Computed values

crystal  space group  case  theory  remark  result  experiment
SrTe2  Pnma  neutral Te vacancy (8-fold site), 24-atom cell  r2SCAN  -  mean outward NN displacement Δr around the defect 0.012 Å; maximum change in position of a host atom 0.553 Å  -
U2Cu2As3O  P4/nmm  -  r2SCAN  -  D(E) averaged from about 0.4 eV below to about 0.4 eV above EF 0.581 states/eV per atom; electron spin polarization in an energy window around EF 81.07 %; maximum local spin moment 2.262 μB  -
monoclinic La2O6PdSc  C2/m, monoclinic  N replacing O (NO) (4-fold site), on 1 of 18 sublattice sites  r2SCAN  -  D(E) averaged from about 0.4 eV below to about 0.4 eV above EF 0.251 states/eV per atom  -
Hf6RhSn2  P-62m  Sc substituting for Hf (13-fold site), 1 in 18  PBEsol  -  D(E) averaged from about 0.4 eV below to about 0.4 eV above EF 0.849 states/eV per atom  -
monoclinic N4Si2Sn  Cc, monoclinic  O replacing N (ON) (site 2 of 4), on 1 of 16 sublattice sites  vdW-DF-cx  -  total spin magnetic moment of the cell 0.944 μB; maximum local spin moment 0.316 μB  -
β-magnesium molybdate  -  -  LDA  doubtful: it includes the strain energy of another functional's geometry  heat of formation -2.6 eV/atom  formation enthalpy -1400 kJ/mol (298 K, Kubaschewski's thermochemical tables)
monoclinic AsB3PSb  Cm, monoclinic  (010) face, 3.4 Å thick  PBEsol  -  calculated electronic band gap 1.0 eV  -
MgAg2I4  I-42m  -  HSE06  -  calculated electronic band gap 3.5 eV  -
tetragonal CaMg5Sc4  P4/mmm, tetragonal  La replacing Sc (LaSc) (next to 8 Mg and 6 Sc), on 1 of 16 sublattice sites  PBEsol  -  substitutional energy 0.1 eV  -
monoclinic Se8SnTi2Zr  C2/m, monoclinic  2D sheet, 1L  rVV10  -  calculated electronic band gap 0.0 eV  -
tetragonal Al3Mn4Ta  P4/mmm, tetragonal  (110) face, 8.5 Å thick  r2SCAN+rVV10  -  net magnetic moment μ 1.5 Bohr magnetons per atom  -
tetragonal Al4AuSc5  P4/mmm, tetragonal  -  PBEsol  -  heat of formation -0.5 eV/atom  -
orthorhombic Nb5Ti  Cmmm, orthorhombic  -  HSEsol  -  calculated electronic band gap 0.0 eV  -
trigonal Pr2O2S (praseodymium oxysulphide)  P-3m1, trigonal  -  r2SCAN  -  net magnetic moment μ 0.8 Bohr magnetons per atom  -
Ba2LaTi3O9  P2/m  Nb substituting for Ti (site 2 of 2), 1 in 6  PBEsol  -  substitutional energy 1.6 eV  -
tetragonal IrPt4Sc5  P4/mmm, tetragonal  -  BEEF-vdW  -  D(E) averaged from about 0.2 eV below to about 0.2 eV above EF 0.599 states/eV per atom  -
monoclinic Pt4Rh3Ru2  C2/m, monoclinic  (100) face, 5.5 Å thick  HSE06  -  D(E) averaged from about 0.2 eV below to about 0.2 eV above EF 0.928 states/eV per atom  -
tetragonal Hf3Te2  I4/mmm, tetragonal  Ir replacing Hf (IrHf) (10-fold site), on 1 of 15 sublattice sites  MS0  doubtful: it includes the strain energy of another functional's geometry  substitutional energy 0.1 eV  -
Sc2BiSbTe6  Pm  sheet, 2 layers  r2SCAN+D3(BJ)  doubtful  electron affinity 3.4 eV  -
Ti2Ag2Cu2AlGa  P-4m2  -  AM05  doubtful: it includes the strain energy of another functional's geometry  ΔH_mix relative to TiAgCuAl (F-43m) and TiAgCuGa (F-43m) -2.603 meV per atom  -
BaSrPtO3  C2/m  -  HSE06  -  atomic volume 16 Å^3/atom  -
trigonal Co4IrNi3  P3m1, trigonal  (11-20) face, 6.3 Å thick  HSE12s  doubtful: it includes the strain energy of another functional's geometry  surface energy γ 1.5 J m⁻²  -
monoclinic Nb2O5 (diniobium pentoxide)  C2/m, monoclinic  Pt replacing Nb (PtNb), on 1 of 8 sublattice sites  AM05  -  total spin magnetic moment of the cell 1 μB; maximum local spin moment 0.358 μB  -
VPd2NiGe2  P-4m2  (001) surface, 19.9 Å film  HSE06  doubtful  work function φ 4.7 eV  -